Calculated properties

Within mBJ, ordered Zn₀.₄Cd₀.₆Se₀.₁S₀.₁Te₀.₈ (P1) is found to have a calculated minimum direct band gap of 1.859 eV. alpha-cristobalite GeO2 (P41212) was studied in HSE06, where its stiffness matrix element C33 equals 42.12 GPa, its stiffness matrix element C44 equals 47.00 GPa, its longitudinal sound speed in the polycrystalline material equals 3.830 km/s, its polycrystalline transverse sound velocity equals 2.678 km/s and its θD from elastic constants equals 346.5 K. In experiments on GeO2 (amorphous), the longitudinal speed of sound is 3.51 km/s and the transverse speed of sound is 2.21 km/s (290 K). In experiments on GeO2 (tetragonal, P42/mnm), the Debye temperature is 870 K. Within PBEsol+DMFT, Nb₃S₇TeW (Pm) is found to have a largest paramagnetic-state d-shell local moment at long times of 0.237 Bohr magnetons, a max. instantaneous d moment of 1.692 Bohr magnetons and a quasiparticle mass enhancement factor m*/mb of 1.131. C₂₀H₁₈ (C2) (at 4.5 GPa) was studied in r²SCAN+D3(BJ), where its longest C–X distance (X = first-shell neighbor) equals 1.496 Å and its volumetric strain equals -18.22 %. Within HSE06+D3, CF₄ (Cmc2₁) is found to have a conduction-band effective mass of 0.68 m₀. Within HSE06, AlGa2N3 (P-3m1) is found to have a calculated energy band gap of 2.83 eV. Measurements on AlGa2N3 (alloy, P63mc) find a band gap of 4.09 eV (film, photoluminescence peak). Within r2SCAN, ordered Ta₀.₅Nb₀.₅Pd₃ (P6̄m2) (-2% biaxial strain in the (11-20) plane) is found to have an εzz (z normal to the (112̄0) plane) of 1.830 %. Within PBEsol+DMFT, Ni₁₂PtSn₃ (P4/mmm) is found to have a calculated energy band gap of 0.00 eV. Co5Al (Amm2) (no spin) was studied in r2SCAN (remark: doubtful: it includes the strain energy of another functional's geometry), where its E − E(FM start) equals 373.4 meV per Co atom. CrTl (Fd3̄m) was studied in PBEsol (remark: without LO-TO splitting), where its highest phonon wavenumber at q = 0 (without LO–TO splitting) equals 111 cm-1. Within PET-OMat-S (machine-learned potential), Co₂Mo₂Nb₃ (R3̄m) is found to have a stiffness matrix element C44 of 54.48 GPa, a ν_VRH of 0.352, a longitudinal sound speed in the polycrystalline material of 5.261 km/s, a polycrystalline transverse sound velocity of 2.512 km/s and a θD from elastic constants of 337.4 K. Al (Im3̄m) (at 5 GPa) was studied in r2SCAN, where its lattice parameter a equals 3.128 Å, its density equals 2.929 g/cm^3, its average nearest-neighbor distance ⟨dNN⟩ equals 2.709 Å and its minimum pair distance r_min around Al sites equals 2.709 Å. As measured, Al (Fm-3m) at ambient pressure has a density of 2.699 g/cm³ (298 K, hard drawn). beta-CCuNS (R3m) (-1.6% uniaxial strain along [11-20]) was studied in PBEsol (remark: doubtful), where its conduction-band effective mass equals 1.39 m₀. Within LDA+U, AtNdO (P4/nmm) is found to have a maximum spin magnetic moment on a single atom of 2.953 Bohr magnetons. Within r2SCAN, Bi₂O₆Zn (C2) is found to have a spectral reflectance at 589 nm of 25.67 %, an index of refraction n for 589 nm light of 2.779, an optical constant k at λ = 589 nm of 0.821, an index of refraction n for 193 nm light of 1.900 and an optical constant k at λ = 193 nm of 0.585. Within r2SCAN, ordered Mg₀.₅Hg₀.₅MnTe₂ (R3m) (remark: not the ground state) is found to have a B0 of 40 GPa. As₂AuIn₃S₂ (P4̄m2) was studied in vdW-DF-C09, where its ΔEf equals -0.25 eV atom⁻¹. Within B3LYP, AgBa₄O₆Y (Cmcm) (at 20 GPa) is found to have a calculated energy band gap of 2.80 eV. Within r2SCAN, Ba2CuO2ClBr (I4mm) (on the lattice of Sr2CuO2ClBr) is found to have a calculated energy band gap of 0.00 eV. Within LDA, MoS₂Te₂Zr (P6̄m2) (on the lattice of TiMoS2Te2) is found to have a D(E) averaged from about 0.2 eV below to about 0.2 eV above EF of 0.756 states/eV per atom. Within TPSS, Al₂AsInP₂ (P3m1) is found to have a conduction-band effective mass of 0.38 m₀. Within M05, PbB2O3F2 (P31m) is found to have a calculated energy band gap of 7.78 eV. Within r2SCAN, GeInPu₂ (P4/mmm) (remark: not the ground state) is found to have an atomic volume of 24.4 A^3/atom. Within PBEsol, CoInTiZr (P4mm) is found to have a density of 7.643 g/cm^3, an average nearest-neighbor distance ⟨dNN⟩ of 2.677 Å, a lattice parameter a of 3.070 Å, a c-axis lattice parameter of 7.213 Å and a mean Zr-site bond distance (CN = 13) of 3.015 Å. Within rev-vdW-DF2, AsCl₅ (C2/m) (at 1 GPa) is found to have a conduction-band effective mass of 0.42 m₀. antifluorite Mg₂Sn was studied in r2SCAN, where its B0 equals 47 GPa. Measurements on it find a bulk modulus of 41.66 GPa (298 K, adiabatic). ordered Zn₀.₅Hg₀.₅S₀.₂₅Se₀.₅Te₀.₂₅ (Amm2) was studied in PBEsol, where its ΔEf equals -0.36 eV atom⁻¹. MoCr3Al2C2 (P3m1) was studied in PBEsol, where its D(E) averaged from about 0.2 eV below to about 0.2 eV above EF equals 0.751 states/eV per atom. C₁₆H₁₁ClO (P1) was studied in PBEsol+D3, where its calculated energy band gap equals 2.16 eV. Within r2SCAN, Cu3IrGa8 (Pm-3m) is found to have a Hill-averaged shear modulus GH of 34.17 GPa, a Hill-averaged Young's modulus of 92.28 GPa, a stiffness matrix element C11 of 130.8 GPa, a stiffness matrix element C12 of 88.73 GPa, a stiffness matrix element C44 of 47.32 GPa and a ν_VRH of 0.350. γ-InSe (+1.2% biaxial strain in the (10-10) plane) was studied in HSE06+D3, where its εzz (z normal to the (101̄0) plane) equals -0.471 %. Within r2SCAN, Ba2CuH6 (I4/mmm) is found to have an atomic volume of 13.4 A^3/atom.